First-principles data

Compound, Space group, System, Method, Result, observed
Ba2HgBi6, #225, -, r²SCAN+rVV10, net magnetization 0.00 μB per atom, -
Fe3VO6, C2, -, r²SCAN+U, formation energy -1.88 eV/atom, -
Rh2Pt7Pb, #139, -, "the learned potential PET-MAD, at its own relaxed structure and not DFT's", "equilibrium volume predicted by a machine-learned interatomic potential 15.83 Å3/atom; MLFF-predicted E_form after MLFF relaxation -0.046 eV/atom; ML-potential decomposition energy (negative if stable, all structures relaxed with the same potential) 58 meV per atom", -
cadmium orthovanadate (Cd3V2O8), #2, -, DFT-r2SCAN, net magnetization 0.00 μB per atom, -
La2GeI2, #62, -, r²SCAN+rVV10, V/N 33.6 Å3/atom, La2GeI2 (P-3m1): volume 37.29 Å³/atom (diffraction)
KCeIO6, #149, treated as non-magnetic, DFT-r2SCAN, calculated smallest valence-to-conduction band separation at the same k-point 2.23 eV, -
Y2FeC2, #62, -, DFT-r2SCAN, maximum local magnetic moment 1.91 μ_B; net magnetization 0.09 T; magnitude of the spin polarisation of the Fermi-level density of states 10 %; energy of the lowest non-ferromagnetic order relative to the ferromagnetic state -72 meV per magnetic atom, -
LuYSc2O6, #31, -, DFT-r2SCAN, formation energy -3.83 eV/atom, -
CuFeCl4, #82, -, DFT-r2SCAN, calculated density 2.87 g/cc; E_coh 3.28 eV/atom, -
GeSb2As2Te4, #156, -, vdW-DF3-opt2, V/N 28.3 Å3/atom, -
CsRbS, #194, -, HSEsol, V/N 34.5 Å3/atom, -
Li2TaAs2, P-3m1, -, DFT-r2SCAN, net magnetization 0.00 μB per atom, -